Computed values

MgPdZn2 (I4/mmm)
functional: r2SCAN+rVV10
ω_p (E ∥ a): 7.60 eV
b-axis plasma frequency: 7.60 eV
c-axis plasma frequency: 5.22 eV
largest plasma energy ħω_p along any direction: 7.60 eV

Sr2HoSbO6 (P21/c)
functional: DFT (r2SCAN)
r2SCAN-BTE κ_l ∥ a at room temperature: 3.42 W m-1 K-1
κ_lat,b (300 K, BTE, r2SCAN): 3.45 W m-1 K-1
c-axis lattice thermal conductivity at room temperature from the Boltzmann transport equation with r2SCAN: 3.49 W m-1 K-1
Λ at κ_cum/κ_L = 0.5 (r2SCAN phonon BTE, 300 K): 30.7 nm
mean κ_lat at room temperature with no phonon–isotope scattering (r2SCAN phonon BTE): 3.52 W m-1 K-1
τ_4ph⁻¹/τ_tot⁻¹ for heat-carrying modes (r2SCAN-BTE, T = 300 K): 10.0 %

Cu2InAlS4 (I-4)
functional: a thermal average over PBEsol's bands (fitted to HSE06's, with spin-orbit coupling)
hole conductivity effective mass (HSE06 bands): 1.640 m_0

Mn3Co3Ga2 (R3m), double counting: fixed, bands: r2scan, kelvin: 600
functional: r2SCAN+DMFT at 600 K with a fixed double counting, paramagnetic, with an assumed rate for phonons
electrical resistivity at 600 K from dynamical mean-field theory: 229.5 micro-ohm cm
Seebeck coefficient S of the paramagnetic phase at T = 600 K from DMFT: -10 uV/K

Fe5Ni4 (I4/mmm)
functional: DFT (r2SCAN)
crystal density: 8.37 g cm⁻³
decomposition energy ΔE_d (compound minus competing phases): 43 meV atom⁻¹
E_coh: 4.71 eV per atom
density of states at the Fermi level: 0.43 per eV per atom

orthorhombic lanthanum gallate (Pnma)
functional: r2SCAN+rVV10
compression modulus: 185 GPa
measured: bulk modulus 165 GPa (second-order Birch-Murnaghan fit to published V-P data)

Hf4N3 (R3m)
functional: DFT (r2SCAN)
crystal density: 13.55 g cm⁻³
decomposition energy ΔE_d (compound minus competing phases): 53 meV atom⁻¹
E_coh: 7.33 eV per atom
density of states at the Fermi level: 0.38 per eV per atom

Sn2SiS6 (C2/c)
functional: perturbation theory (r2SCAN)
ε_∞ used in AMSET: 5.3

Mg2GaSbN4 (Pmn2_1)
functional: r2SCAN+rVV10
E_f: -0.61 eV per atom

TlNdTe4 (P4/nbm)
functional: r2SCAN+rVV10
E_f: -0.86 eV per atom

Mg(OH)F (Pnma)
functional: hybrid DFT (HSE06)
E_f: -2.52 eV per atom

Pt2Se3 (R-3m)
functional: optB86b-vdW
crystal density: 10.31 g cm⁻³
decomposition energy ΔE_d (compound minus competing phases): 7 meV atom⁻¹
density of states at the Fermi level: 0.29 per eV per atom

CaCuIn2 (Cmcm)
functional: DFT-PBEsol
crystal density: 6.43 g cm⁻³
decomposition energy ΔE_d (compound minus competing phases): 17 meV atom⁻¹
density of states at the Fermi level: 0.31 per eV per atom

Li2Cd2O3 (R-3m)
functional: DFT (r2SCAN)
compression modulus: 122 GPa

NaCl-type tin monosulfide
functional: DFT (r2SCAN)
E_f: -0.39 eV per atom
measured: SnS (Pnma): formation enthalpy -100 kJ/mol (298 K)

MgCdGe2As4 (I-4), temperature: 900, bands: hse06, carriers: electrons, doping: 19
functional: phonons at Γ and the response to a field (r2SCAN)
zero-frequency dielectric constant ε(0) given to AMSET: 14.0
ħω_po: 30 meV